Calculated properties

Q: What does DFT (r2SCAN) give for BaSrCaFeO6 in F-43m, cubic?
A: The net magnetic moment μ is 0.40 μ_B/atom.

Task: estimate the PET-OMAD-S (machine-learned potential) result for B20 iron monosilicide.
Answer: Debye temperature from elastic constants 664.4 K
When it is measured, the Debye temperature is 520 K.

Task: estimate the DFT (r2SCAN) result for Sc2HfO5 in Cmcm, orthorhombic.
Answer: volume per atom 13.4 Å^3/atom

Task: estimate the hybrid DFT (HSE06) result for ordered Ta0.5Nb0.5Rh2Al3 in I4/mmm, tetragonal.
Answer: volume per atom 14.2 Å^3/atom

Q: What does hybrid DFT (HSE06) give for CsK2Cu3As2 in R-3m, rhombohedral (at 8 GPa)?
A: The calculated energy gap is 1.46 eV.

Q: What does HSE06+D3 give for CdI2-type SiS2 in P-3m1 (-1.5% biaxial strain in the (0001) plane)?
A: The volume per atom is 17.8 Å^3/atom.
Experiment gives unstrained SiS2 (I-42d) a volume of 21.34 Å³/atom (diffraction).

Q: What does DFT (PBEsol) give for AlNi4Sb in F-43m, cubic?
A: The calculated energy gap is 0.00 eV.

Task: estimate the hybrid DFT (HSE06) result for Ca4TeSeF4 in Cmmm, orthorhombic (+3% biaxial strain in the (001) plane).
Answer: volume per atom 19.4 Å^3/atom

Q: What does vdW-DF give for bismuth sodium titanate in Pmm2, orthorhombic?
A: The calculated minimum direct band gap is 3.299 eV.
In experiments on Na0.5Bi0.5TiO3 (alloy, R3c), the optical gap is 3.03 eV (ceramic, UV-visible).

Q: What does hybrid DFT (HSE06) give for LaNi2Ag3 in P6/mmm, hexagonal?
A: The volume per atom is 18.4 Å^3/atom.

Task: estimate the DFT (r2SCAN) result for Li2TlSbO4 in I-42m, tetragonal (remark: without LO-TO splitting).
Answer: highest-frequency Γ mode without LO–TO splitting 704 cm^-1

Q: What does DFT (PBEsol) give for AuCu4 in I4/m, tetragonal?
A: The elastic stiffness coefficient c33 is 197.9 GPa, the elastic stiffness coefficient c44 is 73.36 GPa, the polycrystalline Poisson's ratio ν (Hill average) is 0.377, the longitudinal wave velocity of the polycrystalline aggregate is 4.388 km s⁻¹, the isotropic aggregate V_S is 1.948 km s⁻¹ and the Debye temperature from elastic constants is 281.7 K.

Q: What does DFT (r2SCAN) give for PtNi in R-3m (+1% biaxial strain in the (11-20) plane, other dimensions held)?
A: The net magnetic moment μ is 0.57 μ_B/atom.
Experiment gives unstrained Ni0.5Pt0.5 (alloy, Fm-3m) a saturation moment per atom of 0.22 μB (average moment per atom).

Task: estimate the r²SCAN+D3(BJ) result for ordered InSe0.5S0.5 in Cm, monoclinic (-1% uniaxial strain along [010]).
Answer: volume per atom 25.4 Å^3/atom

Task: estimate the DFT (r2SCAN) result for Cu2FeSiS4 in I-42m, tetragonal (remark: not the ground state).
Answer: m_h* (harmonic average over directions) 0.569 m_e and maximum atom-resolved spin moment 3.327 μ_B
Experiment gives Cu2FeSiS4 (Pmn21) an ordered moment of 2.9 μB (for Fe, give or take 0.1, at 2 K, by neutron diffraction, on a powder).

Q: What does MACE-MPA-0 (machine-learned potential) give for Rb2AsBr5 in I4mm, tetragonal?
A: The ΔE_f is -1.30 eV atom⁻¹.

Task: estimate the hybrid DFT (HSE06) result for Na2InGaSe4 in I-4 (at 0.5 GPa).
Answer: calculated minimum direct band gap 2.616 eV

Q: What does hybrid DFT (HSE06) give for ordered Mg0.4Zn0.6O in I4/mmm, tetragonal (+2% biaxial strain in the (001) plane)?
A: The calculated minimum direct band gap is 4.313 eV.
Measurements on Mg0.4Zn0.6O (alloy, wurtzite, P63mc) find an optical gap of 4.35 eV (film, 298 K, approximate, excitonic absorption edge, barrier layers, optical transmittance).

Q: What does DFT (PBEsol) give for ScHf2NbO8 in I-4, tetragonal (remark: without LO-TO splitting)?
A: The highest-frequency Γ mode without LO–TO splitting is 780 cm^-1.

Task: estimate the PET-MAD-S 1.6 (machine-learned potential) result for LiY2Ag in P4/mmm, tetragonal.
Answer: incompressibility 43 GPa

Task: estimate the DFT (PBEsol) result for YAgOS in R-3m (remark: without LO-TO splitting).
Answer: highest-frequency Γ mode without LO–TO splitting 478 cm^-1

Q: What does EV93 give for PbGe7 in Pmm2, orthorhombic?
A: The calculated energy gap is 0.00 eV.

Task: estimate the r²SCAN+rVV10 result for Ca2IrNi in R3m, rhombohedral.
Answer: net magnetic moment μ 0.09 μ_B/atom

Task: estimate the Stillinger-Weber (force field) result for ordered HgS0.25Se0.25Te0.5 in P3m1, trigonal.
Answer: lowest Γ-point phonon frequency excluding acoustic modes (imaginary reported as negative) 28.40 cm^-1